First-principles data

Formula  Symmetry  System  Method  Remark  Result  measured
Sb3GaSe4Te2  -  two-dimensional (2D) nanosheet, both in-plane lattice constants changed by +1%  HSE06@PBE  -  calculated band gap 0.9 eV  -
Mo3ZrS8  P-6m2  -  DFT (LDA)  -  density of states within about 0.4 eV of the Fermi level 0.147 states/eV per atom  -
VAgRbF6  Imma, #74  -  DFT-r2SCAN  -  net magnetic moment 0.1 μB per atom  -
GeS  -  two-dimensional (2D) nanosheet, both in-plane lattice constants changed by -0.75%  DFT-PBE  -  mean distance to the nearest neighbour 2.424 Å; height between the outermost atoms 2.556 Å; shortest distance from S to its first shell of neighbours 2.424 Å; longest distance from S to its first shell of neighbours 2.458 Å  -
Zn2V6CSe  P4/mmm, #123  -  MACE-MPA-0 (machine-learned potential)  -  volume 15 Å³ per atom  -
AlB2-type YB2  -  +2% (0001) biaxial strain  DFT-PBE  -  volume 12 Å³ per atom  unstrained YB2 (P6/mmm): volume 12.12 Å³/atom (diffraction)
Ti2ZrBa3O9  P4/mmm, #123  -  DFT-r2SCAN  -  mean electron effective mass 0.70 electron masses  -
Ni3PdCo3Fe  P-4m2, #115  uniaxial strain ε = -1.2% along [001]  DFT-PBEsol  -  net magnetic moment 1.2 μB per atom  -
Pb2ScSbO6  P4/mmm, #123  ordered, space group P4/mmm, 67% unlike pairs  PET-OMat-S (machine-learned potential)  -  volume 14 Å³ per atom  -
Sr3Ru2O7  I4/mmm  -  DFT-PBE  -  net magnetic moment 0.3 μB per atom  -
LuLaO3  P3m1, #156  -  DFT-r2SCAN  doubtful: it includes the strain energy of another functional's geometry  formation energy -3.7 eV per atom  -
Ca3PCl3  Pm-3m, #221  -  DFT-PBEsol  -  lowest optical phonon at the zone centre (negative if imaginary) 67.82 cm⁻¹; mean electronic relative permittivity 4.656; long-wavelength refractive index (mean over directions) 2.158; birefringence (extraordinary less ordinary index) 0.000  -
Heusler Co2NiGe  Fm-3m, #225  -  DFT-PBE  doubtful: it includes the strain energy of another functional's geometry  formation energy 0.0 eV per atom  -
Ge3Si3C  Cm, #8  uniaxial strain ε = +2% along [001]  DFT-PBEsol  -  lattice constant a 12.28 Å; lattice constant b 3.660 Å; lattice constant c 11.40 Å; density 4.097 g/cm³; mean distance to the nearest neighbour 2.144 Å; shortest distance from Si to its first shell of neighbours 1.922 Å  -
GeTiCSn  P3m1, #156  -  r2SCAN+rVV10  doubtful: it includes the strain energy of another functional's geometry  formation energy 0.5 eV per atom  -
Zn2CdMg3O6  Cm, #8  +2% (001) biaxial strain, out-of-plane dimension fixed  DFT-PBEsol  -  energy relative to the unstrained cell 7.742 meV/atom; mean in-plane stress, positive in tension 4.819 GPa  -
orthorhombic SiSe2  Ibam, #72  +3% (100) biaxial strain  r2SCAN+D3(BJ)  -  lowest optical phonon at the zone centre (negative if imaginary) 51.03 cm⁻¹  -
SrCaSn2O6  P4/mmm  -  DFT-PBE  -  formation energy -2.1 eV per atom  -
SnAl3  Cmmm  -  WC  -  bulk modulus 58 GPa  -
body-centered tetragonal In  -  1 GPa  WC  -  resistivity times mean free path, ρλ (in the basal plane) 6.600 10⁻¹⁶ Ω m²; resistivity times mean free path, ρλ (along c) 7.430 10⁻¹⁶ Ω m²  -
PbAg2GeS4  Aem2, #39  -  DFT-PBEsol  -  density 5.454 g/cm³; mean distance to the nearest neighbour 2.359 Å; lattice constant a 7.141 Å; lattice constant b 7.573 Å; lattice constant c 14.05 Å  -
TiHf5N6  P2/m, #10  -  DFT-r2SCAN  -  density of states within about 0.4 eV of the Fermi level 0.312 states/eV per atom  -
Ti2AlN  P63/mmc  +1% biaxial strain in the (10-10) plane  SevenNet-0 (machine-learned potential)  -  energy relative to the unstrained cell 1.784 meV/atom; mean in-plane stress, positive in tension 2.132 GPa  -
GaScAu2S4  P-3m1, #164  -  DFT-PBE  -  elastic Debye temperature 222.3 K  -
CrMgO2  P4/mmm, #123  -  DFT-PBEsol  not the ground state  net magnetic moment 0.5 μB per atom  -
HfNi12Ga3  P4/mmm  -  DFT-r2SCAN  -  largest spin moment on one atom 0.357 μB  -
MoLaRbO5  P4/nmm, #129  3 GPa  DFT (LDA)  -  calculated smallest direct gap 3.110 eV  -
Ir3O8  Cmmm, #65  -  DFT-r2SCAN  doubtful: it includes the strain energy of another functional's geometry  formation energy -0.5 eV per atom  -
CdMgTe2  P3m1, #156  -  WC  -  calculated band gap 1.3 eV  -
SmCoGe  Pnma  -  DFT-PBE  -  formation energy -0.6 eV per atom  -
BiMgBaCl  P4/nmm, #129  0.5 GPa  DFT-PBEsol  -  volume 35 Å³ per atom  -
4H-Cu  P63/mmc  -  DFT-PBEsol  -  volume 11 Å³ per atom  Cu (Fm-3m): volume 11.58 Å³/atom (diffraction)